Computed values

Am(SO4)2·4H2O in Fddd
functional: r2SCAN+rVV10
average volume per atom: 9.6 A^3/atom

Cs3Am2Cl8 in P-1
functional: r2SCAN+rVV10
average volume per atom: 35.0 A^3/atom

VMoGe4 in C2/m
functional: r2SCAN
average volume per atom: 14.8 A^3/atom

Pd5Au6Zn in Cmmm
functional: r2SCAN
average volume per atom: 16.1 A^3/atom

Sc3CrPd12 in P4/mmm
functional: r2SCAN
average volume per atom: 15.5 A^3/atom

ScNi6Ga6 in Immm
functional: r2SCAN
average volume per atom: 13.0 A^3/atom

FrCmSe2 in R-3m
functional: r2SCAN+rVV10
average volume per atom: 34.1 A^3/atom

Mg2GaCrN4 in Pmn21
functional: r2SCAN
average volume per atom: 11.7 A^3/atom

Cu3Au in P63/mmc
functional: r2SCAN
average volume per atom: 13.0 A^3/atom
measured: Cu3Au (Pm-3m): volume 13.08 Å³/atom (diffraction)

MgNiIn in P21/m
functional: r2SCAN
average volume per atom: 18.9 A^3/atom

YScRh2 in Fm-3m
functional: r2SCAN
average volume per atom: 18.2 A^3/atom

Y8Ge3TeSe4 in R-3m
functional: r2SCAN+rVV10
average volume per atom: 25.2 A^3/atom

BaSr4Al9 in R-3m
functional: r2SCAN
average volume per atom: 25.7 A^3/atom

Co3Pt in P4/mmm
functional: r2SCAN
average volume per atom: 12.2 A^3/atom

Sr6Ni2RuO12 in C2/m
functional: r2SCAN+U
average volume per atom: 13.2 A^3/atom

TlYMnSe3 in Cmcm
functional: r2SCAN+rVV10
average volume per atom: 26.9 A^3/atom